When yellow-phase CsSnI3 (Pnma) is calculated with rev-vdW-DF2, the average volume per atom is 43.6 A^3/atom. In experiments on it, the volume is 43.59 Å³/atom (300 K, diffraction).

We ran DFT-PBEsol on B2 CsBr and found that its average volume per atom is 38.2 A^3/atom.

When trigonal Li2ZrF6 is calculated with DFT-PBEsol, the average volume per atom is 11.1 A^3/atom. In experiments on Li2ZrF6 (P-31m), the volume is 11.12 Å³/atom (diffraction).

When NdPt2 (Fd-3m) is calculated with DFT-PBEsol, the average volume per atom is 19.0 A^3/atom. In experiments on it, the volume is 18.98 Å³/atom (diffraction).

When YAg (Pm-3m) is calculated with DFT-r2SCAN, the average volume per atom is 23.8 A^3/atom. When it is measured, the volume is 23.70 Å³/atom (diffraction).

When B3 Cd4 Gd1 O10 (No. 8) is calculated with DFT-PBE, the average volume per atom is 12.4 A^3/atom. In experiments on B3 Cd4 Gd1 O10 (Cm), the volume is 12.04 Å³/atom (293 K, diffraction).

When α-ZrSi is calculated with optB88-vdW, the average volume per atom is 17.8 A^3/atom. As measured, it has a volume of 17.41 Å³/atom (diffraction).

When fluorite CdF2 is calculated with B3LYP, the average volume per atom is 13.6 A^3/atom. Experiment gives it a volume of 13.03 Å³/atom (diffraction).

When diamond cubic Si (No. 227) is calculated with DFT (LDA), the average volume per atom is 19.7 A^3/atom. In experiments on Si (Fd-3m), the volume is 20.02 Å³/atom (298 K, diffraction).

When B4 O7 Sr1 (No. 31) is calculated with BEEF-vdW, the average volume per atom is 8.7 A^3/atom. Measurements on B4 O7 Sr1 (Pmn21) find a volume of 8.42 Å³/atom (diffraction).

When ScAlO3 perovskite (No. 62) is calculated with vdW-DF-cx, the average volume per atom is 9.3 A^3/atom. As measured, it has a volume of 9.30 Å³/atom (293 K, diffraction).

We ran rVV10 on spinel CdIn2O4 (Fd-3m) and found that its average volume per atom is 14.6 A^3/atom. Experiment gives CdIn2O4 (Fd-3m) a volume of 13.75 Å³/atom (diffraction).